| crystal | symmetry | system | method | result | measured |
|---|---|---|---|---|---|
| AlBN₂ | Amm2, #38 | pressure: 1 GPa | rev-vdW-DF2 | lattice parameter a 2.790 angstrom; cell length b 5.991 angstrom; c lattice constant 4.993 angstrom; density 2.619 g/cm³; average distance from each atom to its closest neighbor 1.536 angstrom; smallest first-neighbour distance of nitrogen 1.419 angstrom | - |
| NiAs-type TiS | - | under biaxial strain of +2.25% in the (0001) plane | PET-OMAD-S (machine-learned potential) | cell volume per atom 14.6 A^3/atom | unstrained TiS (P63/mmc): volume 15.18 Å³/atom (diffraction) |
| Ti₃VC₂N₂ | R3̄m, #166 | +1.6% uniaxial deformation along [0001] | PET-OMAD-S (machine-learned potential) | cell volume per atom 9.3 A^3/atom | - |
| GaNbC₂ | P6₃mc, #186 | - | PET-OMat-S (machine-learned potential) | cell volume per atom 13.8 A^3/atom | - |